{"formula": "rhombohedral Mg₄RhAu₂Ag", "sg": "R3̄m, No. 166", "case": "V_Au⁰ center, 32-atom cell", "xc": "BEEF-vdW", "density of states within about 0.4 eV of the Fermi level [states/eV per atom]": 0.348}
{"formula": "(0001) rhombohedral BaPb₃ surface", "sg": "R3̄m, No. 166", "case": "5.7 Å film", "xc": "HSE06 hybrid DFT", "calculated band gap [eV]": 0.00, "measured": "bulk BaPb3 (R-3m): band gap 0 eV (a metal, no gap)"}
{"formula": "tetragonal La₂O", "sg": "P4/mmm, No. 123", "xc": "r²SCAN+rVV10", "density of states within about 0.4 eV of the Fermi level [states/eV per atom]": 0.861}
{"formula": "cubic V₃SbRh₁₂", "sg": "Im3̄m, No. 229", "xc": "r2SCAN meta-GGA", "density of states within about 0.4 eV of the Fermi level [states/eV per atom]": 0.712, "energy of mixing from VRh3 and SbRh3 in the Pm-3m structure [meV/atom]": 4.537}
{"formula": "(0 1 0) orthorhombic RbBeCl₃ surface", "sg": "Cmc2₁, No. 36", "case": "13.7 Å film", "xc": "HSE12s", "calculated band gap [eV]": 6.49}
{"formula": "orthorhombic Mg₄YAg", "sg": "Pmma, No. 51", "case": "Zn_Mg center (next to 2 Ag, 8 Mg and 2 Y), 1 in 16", "xc": "HSE06 hybrid DFT", "density of states within about 0.4 eV of the Fermi level [states/eV per atom]": 0.391}
{"formula": "tetragonal ordered Ta₀.₅Nb₀.₅Ru₂Co", "sg": "P4/mmm, No. 123", "xc": "r2SCAN meta-GGA", "lattice constant a [Å]": 3.795, "lattice constant c [Å]": 7.564}
{"formula": "triclinic V₄O₂H₇F", "sg": "P1, No. 1", "xc": "PET-OMat-S (machine-learned potential)", "volume [Å³/atom]": 10.6}
{"formula": "(1 1 0) orthorhombic CoAsO₄ surface", "sg": "Imma, No. 74", "case": "4.0 Å film", "xc": "HSE06 hybrid DFT", "largest spin moment on one atom [μB]": 1.835}
{"formula": "Sn2Te5", "sg": "C2/m", "case": "(100) surface, 17.5 Å film", "xc": "TM", "ionization energy [eV]": 4.66}
{"formula": "monoclinic ordered PtS₀.₅SeTe₀.₅", "sg": "P2₁, No. 4", "case": "2D sheet, 4 layers", "xc": "r2SCAN meta-GGA", "remark": "doubtful", "electron affinity [eV]": 5.37}
{"formula": "ScHfAg", "sg": "Pnma", "case": "(001) surface, 6.0 Å film", "xc": "HSE03", "calculated band gap [eV]": 0.00}
{"formula": "orthorhombic Ti₄In", "sg": "Immm, No. 71", "xc": "DFT (PBEsol)", "remark": "without LO-TO splitting", "highest zone-center phonon frequency [cm-1]": 263}
{"formula": "orthorhombic W₇Mo₅", "sg": "Cmmm, No. 65", "xc": "DFT (PBEsol)", "density of states within about 0.4 eV of the Fermi level [states/eV per atom]": 0.563}
{"formula": "rhombohedral PdNiF₂", "sg": "R3̄m, No. 166", "xc": "BLYP", "remark": "doubtful: it includes the strain energy of another functional's geometry", "formation energy [eV/atom]": -1.03}
{"formula": "(112̄0) rhombohedral VCo₂Si₃ surface", "sg": "R3m, No. 160", "case": "7.5 Å film", "xc": "HSE06 hybrid DFT", "remark": "doubtful: it includes the strain energy of another functional's geometry", "surface energy [J/m2]": 2.31}